First-principles data

formula & space group & system & method & remark & atomic volume [Å³ per atom] & experiment \\
\hline
GeSb$_{2}$Se$_{4}$ & I-4m2 & at a pressure of 6 GPa & PET-OMAD-S (machine-learned potential) & - & 23.2 & - \\
Co$_{5}$Al$_{3}$O$_{9}$F & Pm & - & PBE+U & - & 11.9 & - \\
Sn$_{2}$GeSeTe$_{2}$ & P3m1 & - & PBE & - & 29.7 & - \\
ordered Al$_{0.25}$In$_{0.75}$N & Pm-3m & - & PET-OMAD-S (machine-learned potential) & - & 11.7 & - \\
rock-salt CsCl & Fm-3m & +2% uniaxial strain along [110] & RPBE & - & 49.2 & unstrained CsCl (Fm-3m): volume 43.24 Å³/atom (diffraction) \\
Al8Te2Se3S3 & P3m1 & - & PBE+D3(BJ) & - & 24.7 & - \\
MnTe (manganese telluride) & P6$_{3}$/mmc & - & PET-OMat-S (machine-learned potential) & doubtful: it relaxed to a cell whose proportions differ from the given one's by over 8% & 23.3 & MnTe (Fm-3m): volume 26.73 Å³/atom (diffraction) \\
NbPI & P-6m2 & - & rev-vdW-DF2 & - & 25.2 & - \\
defect chalcopyrite zinc gallium selenide & - & - & PBEsol & - & 23.6 & - \\
Hf$_{3}$Ti$_{4}$N$_{7}$ & R-3m & at a pressure of 4 GPa & PET-OMAD-S (machine-learned potential) & - & 10.0 & - \\
2H-tin disulfide & - & - & PET-OMAD-S+D3(BJ) (machine-learned potential) & - & 21.0 & - \\
ZrNb$_{3}$Si$_{2}$C$_{6}$ & P3m1 & - & r2SCAN & - & 13.3 & - \\
HfNb5N6 & R32 & - & LDA & - & 10.4 & - \\
Ba$_{2}$CaTi$_{3}$O$_{9}$ & Amm2 & under biaxial strain of +0.75% in the (001) plane & MACE-MPA-0+D3(BJ) (machine-learned potential) & - & 12.7 & - \\
Ti$_{3}$In$_{2}$MnO$_{9}$ & C2/m & - & PBE+U & - & 13.0 & - \\
Mo$_{6}$PtAl & Pm-3 & uniaxial [110] strain of +3% & PET-OMat-S (machine-learned potential) & - & 15.7 & - \\
4H-silicon & - & - & TPSS & - & 20.2 & Si (Fd-3m): volume 20.02 Å³/atom (300 K, diffraction) \\
ordered Hf$_{0.5}$Zr$_{0.5}$O$_{2}$ & I-4m2 & - & vdW-DF-cx & - & 14.1 & - \\
ordered Zr$_{0.5}$Ti$_{0.5}$SnTe$_{4}$ & P2/m & under biaxial strain of +0.8% in the (100) plane & PBE+D3(BJ) & - & 29.6 & - \\
Ta$_{5}$MoN$_{6}$ & P-6m2 & under biaxial strain of -1.2% in the (0001) plane & r2SCAN & - & 10.5 & - \\
TiZr2O6 & C222 & - & optB88-vdW & - & 23.4 & - \\
tetragonal tungsten trioxide & P4/ncc & under biaxial strain of -1.5% in the (100) plane & PET-OMAD-S (machine-learned potential) & - & 13.3 & unstrained WO3 (P4/ncc): volume 13.74 Å³/atom (diffraction) \\
GeBiSbS$_{4}$ & I-4m2 & - & PBEsol & - & 23.3 & - \\
Na$_{2}$Mn$_{3}$O$_{4}$ & C2/c & - & PBE+U & - & 13.8 & - \\